First-principles data

r2SCAN+rVV10 predicts that a Ca1 Cl6 Cs1 Mn1(100) slab in C2 (slab thickness = 10.4 Å) (remark: doubtful: it includes the strain energy of another functional's geometry) has a surface energy of 0.23 J/m².
r2SCAN+rVV10 gives a Co2 Mg1 Nb1(110) slab in Fm-3m (slab thickness = 10.6 Å) a surface energy of 2.39 J/m².
HSE predicts that a neutral Sb monovacancy (site 3 of 3) in ordered AlAs0.25Sb0.75 in I-42m (supercell size: 32 atoms, reference: pure elements) (remark: doubtful: it includes the strain energy of another functional's geometry) has a formation energy E_f of 4.11 eV.
GGA-PBEsol gives a neutral H interstitial in Cd1 O7 Zn6 in C2 (supercell size: 28 atoms, reference: pure elements) a formation energy E_f of 0.54 eV.
r2SCAN+SOC gives an Au1 Bi1 Mg2 Pd4(11-20) slab in R-3m (slab thickness = 6.8 Å) a computed energy gap of 0.00 eV.
GGA-PBEsol gives a neutral Cu interstitial in ordered Ba2AuAs0.5P0.5 in P2/m (32-atom host supercell) (remark: doubtful) a total spin moment per cell of 0.150 Bohr magnetons and a maximum atom-resolved spin moment of 0.005 Bohr magnetons.
r2SCAN+SOC gives a neutral Rh-on-Al antisite (next to 8 Rh) in Rh3PtAl4 in P4/mmm (32-atom cell) a density of states N(E) averaged over approximately EF ± 0.4 eV of 0.412 states/eV per atom.
GGA-PBEsol predicts that BaMg2Zn2Ge2 in R-3m has a density of states N(E) averaged over approximately EF ± 0.4 eV of 0.259 states/eV per atom.
r²SCAN predicts that an Ag1 Cu1 La1 Y1(110) slab in F-43m (slab thickness = 7.6 Å) has a mean nearest-neighbour distance of 3.002 Å, a z_max − z_min of the slab's atomic positions of 5.384 Å and a shortest interatomic distance of 2.831 Å.
r²SCAN gives the (110) surface of Hf4TiN5 in I4/m (14.9 Å film) a density of states N(E) averaged over approximately EF ± 0.2 eV of 0.407 states/eV per atom.
GGA-PBEsol gives Bi on the Te site (site 4 of 4) in ordered Hg0.125Zn0.875S0.5Te0.5 in P3m1 (substituted fraction x = 1/12) (remark: doubtful) a total spin moment per cell of 0.108 Bohr magnetons and a maximum atom-resolved spin moment of 0.018 Bohr magnetons.
AM05 predicts that ordered Mg0.5Cd0.5S0.5Se0.5 in Cm (remark: doubtful: it includes the strain energy of another functional's geometry) has a formation enthalpy of -0.93 eV/atom.
BLYP gives Rh substituting for Sn in Ruddlesden-Popper Ba2SnO4 in I4/mmm (1 in 5) a computed maximum bandgap in the neighbourhood of the Fermi energy of 1.569 eV and a computed energy gap between occupied and unoccupied states of 0.000 eV.
GGA-PBEsol predicts that Ag2ZnSiTe4 in I-4 has a single-crystal elastic constant C13 of 43.47 GPa, a single-crystal elastic constant C33 of 62.40 GPa, a single-crystal elastic constant C44 of 24.47 GPa and a Voigt-Reuss-Hill Poisson ratio ν_VRH of 0.341.
vdW-DF3-opt2 predicts that a neutral Ru monovacancy in Ge1 Nb1 Ru1 in P-6m2 (36-atom host supercell) has a density of states N(E) averaged over approximately EF ± 0.4 eV of 0.612 states/eV per atom.
HSE predicts that a Rh1 V2 W1(110) slab in P4/mmm (slab thickness = 8.6 Å) has a work function Φ of 4.66 eV.
HSE gives a K1 Pr1 S2(11-20) slab in R-3m (slab thickness = 4.1 Å) an IP of 5.44 eV.
BEEF-vdW predicts that a neutral Zn monovacancy (site 1 of 2) in Cu1 Hf5 Zn4 in P4/mmm (40-atom host supercell) has a density of states N(E) averaged over approximately EF ± 0.4 eV of 0.770 states/eV per atom.
r²SCAN predicts that Cu3 Ni1 Sc4 in P4/mmm has a formation enthalpy of -0.34 eV/atom.
GGA-PBEsol predicts that the (100) surface of B19 TiAu in Pmma (4.6 Å film) has a density of states N(E) averaged over approximately EF ± 0.2 eV of 1.339 states/eV per atom, a spin polarisation in the vicinity of the Fermi level of -9.95 % and a maximum atom-resolved spin moment of 0.919 Bohr magnetons.
HSE predicts that a neutral vanadium monovacancy (site 1 of 2) in Hf1 Mg1 O6 V2 in R3 (40-atom host supercell) has a computed maximum bandgap in the neighbourhood of the Fermi energy of 2.258 eV, a computed energy gap between occupied and unoccupied states of 2.258 eV, a total spin moment per cell of 11 Bohr magnetons and a maximum atom-resolved spin moment of 1.637 Bohr magnetons.
HSE gives vanadium on the Sn site in Ba1 Cu2 Se4 Sn1 in Ama2 (substituted fraction x = 1/4) (remark: doubtful) a computed maximum bandgap in the neighbourhood of the Fermi energy of 0.840 eV. When undoped Ba1 Cu2 Se4 Sn1 (Ama2) is measured, the band gap is 1.72 eV (powder).
r2SCAN+D3(BJ) gives S on the Te site (site 2 of 3) in Pt3 Se5 Te3 V1 in P3m1 (substituted fraction x = 1/9) a lattice constant a of 3.783 Å, a c-axis lattice parameter of 21.39 Å, a mean distance between the dopant and its 3 nearest neighbours of 2.400 Å and a per-atom volume change ΔV/V0 of -0.781 %.
r²SCAN gives C5 Cr8 P3 in C2 an avg. distance from P to its 9 NNs of 2.265 Å and an avg. distance from C to its 9 NNs of 2.232 Å.